Computed values

stishovite (SiO2), (100) surface plane, film thickness 18.9 Å by DFT-LDA → electron affinity 4.30 eV [expt.: SiO2 (amorphous): electron affinity = 0.9 eV (300 K, approximate)]
C [R-3m], two-dimensional (2D) nanosheet, number of layers: 2 by r²SCAN → electron affinity 4.31 eV [expt.: C (graphene, P6/mmm): electron affinity = 4.6 eV (monolayer)]
ordered GaAs0.5P0.5 [Cm], (010) surface plane, film thickness 17.6 Å by GGA-PBE → electron affinity 3.84 eV
rock-salt RbCl [Fm-3m], (001) surface, 16.3 Å film by DFT-LDA → electron affinity 1.69 eV [expt.: RbCl (Fm-3m): electron affinity = 0.5 eV (film, photoelectric yield with synchrotron radiation)]
AgGaSeTe [P3m1], (11-20) surface plane, film thickness 5.8 Å by DFT-LDA (remark: doubtful: the cells may differ in a second way, such as a distortion that only some of them made, so their differences needn't come from the stated change) → electron affinity 4.61 eV
Sn2GeSi [R3m], (11-20) surface, 8.6 Å film, hydrogen-capped by RPBE → electron affinity 3.47 eV
ordered GeAs0.5P0.5, two-dimensional (2D) nanosheet by GGA-PBE → electron affinity 3.88 eV
HfZrO3Te [Pmm2], two-dimensional (2D) nanosheet, number of layers: 2 by r²SCAN (remark: doubtful) → electron affinity 4.27 eV
WS3 (tungsten sulfide) [P4/ncc], two-dimensional (2D) nanosheet, 1-layer slab by rev-vdW-DF2 → electron affinity 4.86 eV
ZrO2 (zirconium oxide) [P42/nmc], (100) surface plane, film thickness 8.9 Å by HSE06@PBE → electron affinity 1.31 eV [expt.: ZrO2 (phase not stated): electron affinity = 2.07 eV]
ZrS2 (zirconium sulfide) [P21/c], (001) surface plane, film thickness 12.4 Å by HSE06@PBE → electron affinity 3.90 eV
GaAlWO6 (gallium aluminum tungsten oxide) [P-421m], (100) surface plane, film thickness 9.2 Å by PBE0@PBE → electron affinity 5.22 eV
HgSnN2 (mercury tin nitride) [P3m1], (11-20) surface plane, film thickness 5.3 Å by DFT-LDA → electron affinity 5.39 eV
ordered WSe0.5Te1.5 [C2/m], two-dimensional (2D) nanosheet, number of layers: 2 by DFT-LDA → electron affinity 3.85 eV
ScNbO4 [I41/a], (001) surface, 8.0 Å film by GGA-PBEsol → electron affinity 4.36 eV
GeTiO4 [P-421m], (100) surface plane, film thickness 4.6 Å by DFT-LDA → electron affinity 5.48 eV